Calculated properties

When Ge3Si11 (No. 160) is calculated with AM05, the calculated direct gap Eg,dir is 1.197 eV.
When Cl2CuK (No. 122) (+0.75% equibiaxial strain in (001)) is calculated with HSE06 hybrid DFT, the calculated direct gap Eg,dir is 3.019 eV.
We ran r2SCANh on Ga3Al2N5 (I-4m2) (at 6 GPa) and found that its calculated direct gap Eg,dir is 3.888 eV. Measurements on Al0.4Ga0.6N (alloy, wurtzite, P63mc) find a band gap of 4.22 eV (film, 295 K, optical transmission).
When MgO8S2Sr (No. 164) (lattice parameters set to CaMgS2O8 values) is calculated with r2SCAN meta-GGA, the calculated direct gap Eg,dir is 6.947 eV.
We ran HSE06 hybrid DFT on ordered In0.4Ga0.2Al0.4Sb (No. 160) and found that its calculated direct gap Eg,dir is 0.548 eV.
We ran HSE06 hybrid DFT on ordered Cs0.5K0.5Br (No. 166) (at a pressure of 2 GPa) and found that its calculated direct gap Eg,dir is 5.718 eV.
We ran HSE06 hybrid DFT on AgBO2 (No. 15) and found that its calculated direct gap Eg,dir is 3.291 eV and its mh* (harmonic average over directions) is 1.816 mₑ.
We ran WC on CuSiBiS (R3m) (remark: doubtful: the gap is so narrow that the bands may be crossed or inverted) and found that its calculated direct gap Eg,dir is 0.360 eV.
We ran DFT-LDA on F (No. 64) (at a pressure of 1 GPa) and found that its calculated direct gap Eg,dir is 2.579 eV.
When Cl4InK (No. 82) is calculated with DSH, the calculated direct gap Eg,dir is 7.373 eV.
We ran HISS on Bi2O2Se (No. 139) (+2% equibiaxial strain in (100)) and found that its calculated direct gap Eg,dir is 2.292 eV, its strain energy per atom is 7.103 meV atom⁻¹ and its ⟨σ∥⟩ (tension positive) is 3.067 GPa.
When wurtzite GaP (+1.5% equibiaxial strain in (10-10)) is calculated with M06-SX, the calculated direct gap Eg,dir is 2.278 eV. Experimentally, GaP (P63mc) has a band gap of 2.19 eV (nanostructure, film, 10 K, photoluminescence excitation).
We ran r2SCAN0 on 8H-SiC (P63mc) (+3% uniaxial strain along [1-100]) and found that its calculated direct gap Eg,dir is 4.709 eV. When unstrained SiC (3C, F-43m) is measured, the smallest direct gap is 6.0 eV (298 K).
We ran DSH+SOC on CaCd2Se4Zn (No. 160) (at a pressure of 4 GPa) and found that its calculated direct gap Eg,dir is 2.316 eV.
We ran GLLB-SC on PdSeSr2 (No. 166) (lattice parameters set to Ba2PdSe values) and found that its calculated direct gap Eg,dir is 2.261 eV.
We ran DD-r2SCANH on B2O6PbSi (No. 148) (lattice parameters set to PbB2GeO6 values) and found that its calculated direct gap Eg,dir is 7.224 eV.